Computed values

crystal & space group & case & theory & remark & result & experiment \\
\hline
PbSnSTe & P2/m, No. 10 & - & PET-OMat-S (machine-learned potential) & - & elastic Debye temperature 189.7 K & - \\
cubic CaSiO$_3$ perovskite & - & - & r2SCAN+D3(BJ)-ATM & - & static permittivity 19.3 & CaSiO3 (wollastonite, P-1): static permittivity = 6.17 (293 K) \\
CdZn$_4$S$_2$Te$_3$ & R3m, No. 160 & - & optB88-vdW & - & energy of formation -0.61 eV per atom & - \\
TiPtHg & P4/nmm, No. 129 & +2.4% shear strain between [100] and [001] & MACE-MPA-0 (machine-learned potential) & - & energy relative to the unstrained cell 1.306 meV/atom; shear stress 0.956 GPa & - \\
Al$_4$PAs$_2$Sb & I-42m, No. 121 & +3% uniaxial strain along [100] & DFT (r2SCAN) & - & volume 24.0 Å³ per atom & - \\
Mn$_3$Ir & Pm-3n, No. 223 & - & DFT (r2SCAN) & not the ground state; without LO-TO splitting & top optical phonon 373 cm⁻¹ & - \\
ferroelectric LiNbO$_3$ & R3c, No. 161 & -1% biaxial strain in the (0001) plane & DFT (r2SCAN) & - & volume 10.4 Å³ per atom & unstrained LiNbO3 (R3c): volume = 10.62 Å³/atom (293 K, diffraction) \\
La$_3$Ga$_2$ & I4/mmm, No. 139 & - & MS0 & - & density of states within about 0.2 eV of the Fermi level 1.023 states/eV per atom & - \\
Ga2AlN2P & Cm & - & DFT (PBEsol) & - & shear modulus (Hill average) 80.37 GPa; Young's modulus (Hill average) 202.8 GPa; Poisson's ratio (Hill average) 0.262; Vickers hardness (empirical estimate) 12.13 GPa; longitudinal speed of sound in a polycrystal 7.364 km/s & - \\
Pb$_3$Sn$_2$Se$_2$Te$_3$ & Imm2, No. 44 & - & PET-MAD-S 1.6 (machine-learned potential) & - & volume 32.0 Å³ per atom & - \\
InGaAlSb3 & Imm2 & - & DFT (r2SCAN) & without LO-TO splitting & top optical phonon 320 cm⁻¹ & - \\
LiTlHfF$_6$ & P312, No. 149 & - & RS-DDH & - & computed band gap 8.78 eV & - \\